Task: estimate the GGA-PBEsol result for Zn3Sb2S2Cl8 (C2/m, #12).
Answer: mass per unit volume 3.756 g/cm^3, mean nearest-neighbour (NN) spacing 2.460 Å, unit-cell edge length a 12.11 Å, lattice constant b 7.211 Å, unit-cell edge length c 8.851 Å and lattice parameter β (conventional cell) 115.7 deg

In experiments on NiAs2 (Pa-3), the density is 7.24 g/cm³ (pyrite, 298 K) and a = 5.77 Å (diffraction).
Task: estimate the GGA-PBE result for cubic nickel diarsenide.
Answer: mass per unit volume 7.111 g/cm^3, mean nearest-neighbour (NN) spacing 2.407 Å, unit-cell edge length a 5.797 Å and average of the 6 shortest interatomic distances from the Ni site 2.407 Å

Q: What does GGA-PBE give for NbHf2C3 (P-3m1, #164)?
A: The mass per unit volume is 11.09 g/cm^3, the mean nearest-neighbour (NN) spacing is 2.287 Å, the unit-cell edge length a is 3.248 Å, the unit-cell edge length c is 7.963 Å and the average of the 6 shortest interatomic distances from the Hf site is 2.314 Å.

In the lab, TlCu2S2 (I4/mmm) shows a = 3.777, c = 13.379 Å.
Q: What does GGA-PBEsol give for TlCu2S2 (I4/mmm, #139)?
A: The mass per unit volume is 7.221 g/cm^3, the mean nearest-neighbour (NN) spacing is 2.505 Å, the unit-cell edge length a is 3.695 Å, the unit-cell edge length c is 13.32 Å and the average of the 4 shortest interatomic distances from the Cu site is 2.319 Å.